formula	space group	system	functional	volume [Å^3/atom]	measured
Y2CoRu3P4	C222, #21	-	PBEsol	15	-
Zn2SnSiO6	R3, #146	+2.4% biaxial strain in the (11-20) plane	r2SCAN+rVV10	10	-
NbRuSi	P4/nmm, #129	-	r2SCAN	15	-
AgNb3O8	C2/c, #15	-	HSE06	13	AgNb3O8 (Ibam): volume 11.16 Å³/atom (diffraction)
PdPt5Sn2	I4/mmm, #139	-	optB88-vdW	17	-
Hg2Zn2Se3S	C2	-	Stillinger-Weber (force field)	25	-
ScAlN2	P4/mmm, #123	-	LDA	10	-
FrLiMgTeSe	C222_1, #20	-	PET-MAD-S 1.6+D3(BJ) (machine-learned potential)	31	-
Au4CuSn3	Pmm2, #25	-	HSE06	21	-
wurtzite magnesium telluride	P6_3mc, #186	+0.75% biaxial strain in the (0001) plane	PBEsol	34	unstrained MgTe (P63mc): volume 32.42 Å³/atom (diffraction)
In2AlBP4	I-42m, #121	-	PBEsol	20	-
CaF2	Fm-3m	-	PET-MAD-S 1.6 (machine-learned potential)	14	volume 13.59 Å³/atom (298 K, diffraction)
CuGePTe	R3m	-	HSE12s	23	-
Sn6S2Se3Te	P2/m	-	r2SCAN	27	-
MnNi7	Fm-3m, #225	-	TM	11	-
Cu3InRh2O6	C2/m	-	PET-OMAD-S (machine-learned potential)	12	-